Q: What does HSE06@PBE give for In₂YAlN₄ [P3m1]?
A: The calculated band gap is 1.77 eV.

Task: estimate the PW91 result for α-NaFeO2-type LiNiO₂ (+1.5% biaxial strain in the (0001) plane, other dimensions held).
Answer: calculated band gap 0.00 eV
Experimentally, unstrained LiNiO2 (R-3m) has a band gap of 0.4 eV (powder).

Task: estimate the PBEsol result for Ba₂PtAuAs₂ [P6̄m2] (+0.75% biaxial strain in the (11-20) plane).
Answer: calculated band gap 0.00 eV

Task: estimate the HSE06@PBE result for KNaSbNbO₆ [F4̄3m] (+1.5% biaxial strain in the (110) plane).
Answer: calculated band gap 3.85 eV

Q: What does GW (G0W0@PBEsol) give for wurtzite GaP [P6₃mc] (+0.75% biaxial strain in the (0001) plane)?
A: The calculated band gap is 1.85 eV.
Measurements on GaP (wurtzite, P63mc) find a band gap of 2.13 eV (nanostructure, 4 K).

Task: estimate the r2SCAN result for ZrTiMo₂Si₄ [Pmm2] (+1% uniaxial strain along [001]).
Answer: calculated band gap 0.00 eV

Q: What does LDA give for L12 Ni₃Fe (+3% biaxial strain in the (001) plane)?
A: The calculated band gap is 0.00 eV.

Q: What does LDA+U give for Pb₂ZrTiO₆ [Pmm2] (-0.5% biaxial strain in the (001) plane)?
A: The calculated band gap is 2.31 eV.

Task: estimate the rev-vdW-DF2 result for W₃Ni₂Al₄ [C222].
Answer: calculated band gap 0.00 eV

Task: estimate the PBE+U result for CoZnOSe [P3m1].
Answer: calculated band gap 0.00 eV

Task: estimate the HSE06@PBE result for Ge₂SSe₃ [C2] (+2% biaxial strain in the (100) plane).
Answer: calculated band gap 2.67 eV

Q: What does GW (G0W0@LDA) give for tetragonal PbTiO3 [P4mm] (+1.6% uniaxial strain along [110], other dimensions held)?
A: The calculated band gap is 3.20 eV.